Computed values

* Mo3Te4 [R-3]: PET-MAD-S 1.6 (machine-learned potential) volume 26.3 Å³/atom; vs experiment: volume = 24.94 Å³/atom (293 K, diffraction)
* BrRhTe [R3m]: r²SCAN+rVV10 volume 25.3 Å³/atom
* LaIn2BiSe4 [P2/m], +2.4% biaxial strain in the (010) plane: r2SCAN onset of strong absorption (10 per μm) 1.653 eV, reflectance at 589 nm 43.79 %, refractive index at 193 nm 0.831, extinction coefficient at 193 nm 1.810
* CoFeGeRu [P3m1], 33% unlike-species pairs, P3m1 ordering: HISS calculated band gap 0.00 eV
* AsN3Pt2 [P21]: PET-MAD-S 1.6 (machine-learned potential) volume 12.7 Å³/atom
* B2 AlPd [Pm-3m], cell parameters taken from PdGa: WC calculated band gap 0.00 eV
* Ti5CrMn6 [Immm]: r2SCAN formation energy -0.01 eV/atom
* Al3VZr2 [R-3m], spin polarisation off: r2SCAN (remark: doubtful: it includes the strain energy of another functional's geometry) energy relative to the ferromagnetic start 47.62 meV per V atom
* AgBa2F2LiTe2 [P-4m2], applied [001]–[100] shear of +4.5%: GW (G0W0 from HSE06) calculated band gap 3.50 eV
* Co4NbPt [F-43m]: LDA net magnetic moment 0.64 μB/atom
* Ag3AlPd4 [I4/mmm]: r2SCAN density 10.35 g/cm³, mean distance to the nearest neighbour 2.702 Å, lattice constant a 4.227 Å, lattice constant c 13.94 Å, mean distance from the Ag site to its 14 nearest neighbours 2.932 Å
* MgV2ZrO6 [R3], spins alternating (10-10) planes: HSE06 net magnetic moment 0.00 μB/atom
* SSeW [P3m1], +1.5% biaxial strain parallel to (0001): rev-vdW-DF2 volume 19.7 Å³/atom
* VAg3 [P63/mmc]: rSCAN density of states within about 0.2 eV of the Fermi level 0.761 states/eV per atom, largest spin moment on one atom 2.778 μB
* Li2SiSe2S [Cmc21]: r²SCAN+rVV10 hole mass (harmonic mean over directions) 0.882 m_e
* F6NO2Pt [Cmmm], P = 2 GPa: HSE06+D3(BJ) net magnetic moment 0.10 μB/atom
* K2MoOCl5 [I4mm], -3% uniaxial strain along [100]: ωB97X largest spin moment on one atom 0.915 μB
* C4H16Cl6N2Pt [Immm], [100] axis strained uniaxially by -2.4%: r²SCAN+D3(BJ) volume 13.1 Å³/atom
* As2BaCaCd [Cmc21]: HSE06 calculated smallest direct gap 1.371 eV
* A15 Cr3Rh, applied [110]–[001] shear of +1.5%: r2SCAN density of states within about 0.2 eV of the Fermi level 1.487 states/eV per atom, energy relative to the unstrained cell 0.688 meV/atom, shear stress 1.191 GPa
* LuAgO2 [P63/mmc]: PBEsol elastic constant C33 296.6 GPa, elastic constant C44 10.08 GPa, Poisson's ratio (Hill average) 0.378
* CsZrI3 [P63/mmc]: PBEsol density of states within about 0.2 eV of the Fermi level 0.620 states/eV per atom
* Mg4PbS3Se2 [Imm2], cell parameters taken from PbCd4S3Se2: HSE06 mean electron effective mass 1.33 m_e
* 1T-titanium disulfide [P-3m1], [0001] axis strained uniaxially by -2%: sX-LDA calculated smallest direct gap 1.014 eV
* C34H24Te2 [C2/c]: rVV10 hole mass (harmonic mean over directions) 1.168 m_e
* Bi2CdSn2 [I4/mmm]: PBEsol+SOC density of states within about 0.2 eV of the Fermi level 0.585 states/eV per atom
* AlLu4Mg3 [P4/mmm], cell parameters taken from Mg3Sc4Al: PBEsol elastic constant C33 85.98 GPa, elastic constant C44 75.89 GPa, Poisson's ratio (Hill average) 0.293, longitudinal speed of sound in a polycrystal 3.921 km/s, transverse speed of sound in a polycrystal 2.121 km/s, elastic Debye temperature 253.2 K
* HfTiIr4Zn2 [I-4m2]: GAM density of states within about 0.4 eV of the Fermi level 0.357 states/eV per atom
* chalcopyrite magnesium silicon arsenide: LDA calculated band gap 1.23 eV; vs experiment: band gap = 1.83 eV
* Ca8Co [Fm-3m], [110] axis strained uniaxially by -0.75%: r2SCAN volume 38.2 Å³/atom
* BiCa2NbO6 [C2/m], [010] axis strained uniaxially by -2%: LDA calculated band gap 1.86 eV
* Ag6NbPS8 [P-4m2]: DD-RSH-CAM calculated smallest direct gap 3.665 eV